Computed values

Compound	Symmetry	Case	Theory	Remark	Result	observed
monoclinic Ti4FeS8	C2/m, monoclinic	at 2.5 GPa	GGA-PBEsol	-	DOS within ~0.4 eV of EF 0.453 states/eV per atom	-
hexagonal CdSe	-	uniaxial [0001] strain of +1%	GGA-PBEsol	without LO-TO splitting	highest Γ-point phonon frequency 183 cm-1	-
Hf2ZrTiO8	P-42m	-	HSE	-	calculated smallest valence-to-conduction band gap at the same k-point 5.200 eV	-
orthorhombic Sr2MoVO6	Fmm2, orthorhombic	-	PBE+U	-	cell volume per atom 12.8 Å³/atom	-
hexagonal CO2	P6_222, hexagonal	-	PBE+D3(BJ)	-	calculated smallest valence-to-conduction band gap at the same k-point 6.127 eV	-
orthorhombic BaSrZr2O6	Amm2, orthorhombic	uniaxial [001] strain of +2.4%	HSE	-	calculated smallest valence-to-conduction band gap at the same k-point 5.084 eV	-
fcc Ag	-	-	EAM (force field)	-	aggregate compressional wave velocity VP 3.706 km/s; isotropic aggregate VS 1.688 km/s; ΘD (elastic) 219.8 K	longitudinal speed of sound = 3640 m/s, transverse speed of sound = 1.59 km/s (polycrystal, 293 K), Debye temperature = 215 K (fcc)
NaNiO2	P21/c	+3% biaxial strain in the (001) plane	PET-OMat-S (machine-learned potential)	-	cell volume per atom 10.6 Å³/atom	unstrained NaNiO2 (C2/m): volume = 9.98 Å³/atom (diffraction)
rhombohedral BaAl2ZrO6	R32, rhombohedral	-	GGA-PBE	-	a 5.401 Å; cell length c 13.32 Å; ρ 5.603 g/cc; avg. NN distance rNN 2.017 Å	-
trigonal Pb2SnSe3	P-3m1, trigonal	-	HSE	-	calculated band-gap energy 0.53 eV	Pb2SnSe3 (alloy, Fm-3m): band gap = 0.1 eV (film, doped, 2 K, infrared Landau-level magneto-spectroscopy)
MoGeSi	I4mm	+0.75% biaxial strain in the (001) plane	GGA-PBEsol	-	calculated band-gap energy 0.00 eV	-
rhombohedral CuNiTi2O6	R3, rhombohedral	-	GGA-PBE	-	net spin moment 0.30 μB/atom	-
tetragonal TiO2	P4_2/nmc, tetragonal	-	LDA	doubtful: the cell is unstable against strain in DFT	c11 350.7 GPa; c12 328.1 GPa; c13 79.80 GPa; c33 257.3 GPa; c44 -135.5 GPa	-
tetragonal KSrHfBiO6	P4/nmm, tetragonal	-	LAK	doubtful: it includes the strain energy of another functional's geometry	formation enthalpy -2.49 eV/atom	-
trigonal ordered CdS0.5Se0.5	P3m1, trigonal	uniaxial strain ∥ [11-20]: +1.5%, transverse dimensions constant	PET-MAD-S 1.6 (machine-learned potential)	-	E(ε) − E(0) 1.385 meV atom⁻¹; uniaxial stress (+ tensile, − compressive) 1.124 GPa	-
hexagonal BaZrTe3	P6_3/mmc, hexagonal	-	LAK	-	DOS within ~0.2 eV of EF 0.352 states/eV per atom	-